compound; space group; case; functional; remark; result; expt.
wurtzite GaP; P6₃mc, #186; -; HSE06; -; computed band gap 2.1 eV; GaP (P63mc): band gap = 2.19 eV (nanostructure, film, 10 K, photoluminescence excitation)
hcp Co; P63/mmc; at 5 GPa; PBEsol; -; change in volume -1.846 %; -
Ga2AlP3; I-4m2; -0.75% biaxial strain in the (001) plane; PBEsol; without LO-TO splitting; top optical phonon 450 cm⁻¹; -
ordered SnS₀.₅Se₁.₅; P3̄m1, #164; ordering with P3̄m1 symmetry, 12% of pairs unlike; r²SCAN+D3(BJ); -; energy relative to the P3m1 order 0.070 meV/atom; -
Li₂CuSb; Fm3̄m, #225; -; vdW-DF-cx; -; energy of formation -0.2 eV per atom; -
Mg₂ZnO₃; Immm, #71; -; PBEsol; -; static permittivity 14; -
Ga4As3Bi; Pmm2; +1.5% biaxial strain in the (001) plane; r²SCAN; -; "lattice constant a 4.182 Å; lattice constant b 8.384 Å; lattice constant c 5.759 Å; density 5.860 g/cm³; mean distance to the nearest neighbour 2.506 Å; shortest distance from As to its first shell of neighbours 2.455 Å"; -
fluorite-type PtAl2; Fm-3m; +1% biaxial strain in the (001) plane; PBEsol; -; lowest optical phonon at the zone centre (negative if imaginary) 233.9 cm⁻¹; -
Ba₂SnGeS₄; -; 2D sheet; PET-OMat-S (machine-learned potential); -; energy of formation -1.1 eV per atom; -
NbReS₄; P6̄m2, #187; at 0.5 gigapascals; rev-vdW-DF2; -; volume 18 Å³ per atom; -
ordered CdS₀.₇₅Se₀.₂₅; P3m1, #156; (0001) in-plane biaxial strain of -1.5%; GLLB-SC; -; hole mass (harmonic mean over directions) 0.424 m_e; -
Ga₆Al₂NAs₇; P3m1, #156; -; MACE-MPA-0 (machine-learned potential); -; lowest optical phonon at the zone centre (negative if imaginary) 29.64 cm⁻¹; -
Nb₃Si₄As₂; C222, #21; -; LDA; doubtful: it includes the strain energy of another functional's geometry; energy of formation -0.5 eV per atom; -
SnBiBr; P3m1, #156; -; r²SCAN+D3(BJ); -; computed band gap 0.0 eV; -
MnFePtPd₉; P3m1, #156; -; PBE; -; "density 11.61 g/cm³; mean distance to the nearest neighbour 2.733 Å; lattice constant a 5.543 Å; lattice constant c 6.796 Å; mean distance from the Pd site to its 12 nearest neighbours 2.772 Å"; -
ordered Ga₀.₇₅Al₀.₂₅As; Amm2, #38; at 4 gigapascals; GW (G0W0@PBE); -; computed smallest direct gap 1.562 eV; Ga0.75Al0.25As (alloy, F-43m): band gap = 1.81 eV (film, 300 K, direct, reflectivity)